Computed values

## ordered ZrSi0.75Ge1.25 (No. 8)
DFT (PBEsol) results
V/N: 17.2 Å³ per atom

## Nb2PdPt (No. 123)
PET-OMat-S (machine-learned potential) results
V/N: 16.5 Å³ per atom

## FeIrRh3 (Cm)
r2SCAN meta-GGA results
remark: not the ground state
V/N: 13.6 Å³ per atom

## Sr3VO4 (P2/c)
HSE06 hybrid DFT results
V/N: 15.1 Å³ per atom

## MgPt2Al (I4/mmm)
HSE06 hybrid DFT results
V/N: 14.7 Å³ per atom

## KLiZnTe2 (I-4m2)
PET-OMAD-S (machine-learned potential) results
V/N: 27.5 Å³ per atom

## PdTe (Cmcm)
HSE12 results
V/N: 21.3 Å³ per atom
observed: PdTe (P63/mmc): volume = 21.17 Å³/atom (diffraction)

## FeGa5Sc (No. 123)
WC results
V/N: 15.8 Å³ per atom

## Hg6MgTe7 (No. 160), -1.6% [0001] uniaxial strain
HISS results
V/N: 34.2 Å³ per atom

## A-type Y2O3 (P-3m1), +1.5% uniaxial strain along [1-100]
BEEF-vdW results
V/N: 13.9 Å³ per atom
observed: unstrained Y2O3 (Ia-3): volume = 14.81 Å³/atom (diffraction)

## Al2STe2 (No. 44)
r2SCAN meta-GGA results
V/N: 29.7 Å³ per atom

## CGeSi2 (No. 186)
PET-MAD-S 1.6 (machine-learned potential) results
V/N: 15.2 Å³ per atom

## CoRhV6 (No. 200)
r2SCAN meta-GGA results
V/N: 12.9 Å³ per atom

## CaO6Pb2Pt (No. 65), +4.5% [100] uniaxial strain
MS-B86bl results
V/N: 15.0 Å³ per atom

## GdOSe2Te (No. 129)
r2SCAN meta-GGA results
V/N: 22.6 Å³ per atom

## AsAu2Ca4P (No. 10)
DFT (PBEsol) results
V/N: 25.8 Å³ per atom

## Si (Ia-3), -0.8% biaxial strain in the (001) plane
SCAN results
V/N: 18.0 Å³ per atom
observed: unstrained Si (Ia-3): volume = 18.26 Å³/atom (diffraction)

## Hf2OTi2 (No. 123), -1% [110] uniaxial strain
HSE06 hybrid DFT results
V/N: 16.0 Å³ per atom

## FeMn3Ni2 (No. 123), -1.5% (110) biaxial strain
r2SCAN meta-GGA results
V/N: 12.0 Å³ per atom

## Ag2AlCu (No. 10)
BEEF-vdW results
V/N: 16.2 Å³ per atom

## B2MoRe (No. 38)
PET-OMat-S (machine-learned potential) results
V/N: 10.3 Å³ per atom

## LiScSe4Zn2 (No. 121)
r2SCAN meta-GGA results
V/N: 24.3 Å³ per atom

## As2In5N2P (No. 8)
HISS+SOC results
V/N: 21.3 Å³ per atom

## Li2GeSe3 (Imm2), -1% biaxial strain in the (001) plane
PET-MAD-S 1.6+D3(BJ) (machine-learned potential) results
V/N: 22.8 Å³ per atom

## Ag2CdGeS4 (No. 82)
DFT (PBEsol) results
V/N: 22.3 Å³ per atom

## Al4InN2P3 (No. 160)
HSE06 hybrid DFT results
V/N: 17.2 Å³ per atom

## HfSnS4 (Pnc2)
HSE06 hybrid DFT results
V/N: 21.9 Å³ per atom

## chalcopyrite As2SnZn, +1% (001) biaxial strain
r2SCAN meta-GGA results
V/N: 25.5 Å³ per atom
observed: unstrained As2SnZn (I-42d): volume = 25.04 Å³/atom (diffraction)

## Lu2Ni3Rh (No. 166)
HSE06 hybrid DFT results
V/N: 15.2 Å³ per atom

## IrPTe (No. 198)
HSE06 hybrid DFT results
V/N: 18.2 Å³ per atom

## AgCuIn2Te4 (No. 82)
OFR2 results
V/N: 31.3 Å³ per atom

## TiW (No. 129)
DFT (PBEsol) results
V/N: 15.9 Å³ per atom